| compound | space group | system | experimental value | method | remark | highest zone-center phonon frequency [cm⁻¹] |
|---|---|---|---|---|---|---|
| Pb2SnLa6 | Amm2, no. 38 | - | - | SevenNet-l3i5 (machine-learned potential) | doubtful; without LO-TO splitting | 130 |
| C5FeO5 | C2/c | at 1.5 GPa | C5FeO5 (C2/c) at ambient pressure: highest zone-centre phonon = 2116 cm⁻¹ (120 K, Raman spectroscopy) | rVV10 | without LO-TO splitting | 2080 |
| CoRu5W2 | Amm2, no. 38 | - | - | DFT (PBEsol) | without LO-TO splitting | 262 |
| Zr4Ta3Hf | Cmmm, no. 65 | - | - | MACE-MPA-0 (machine-learned potential) | without LO-TO splitting | 146 |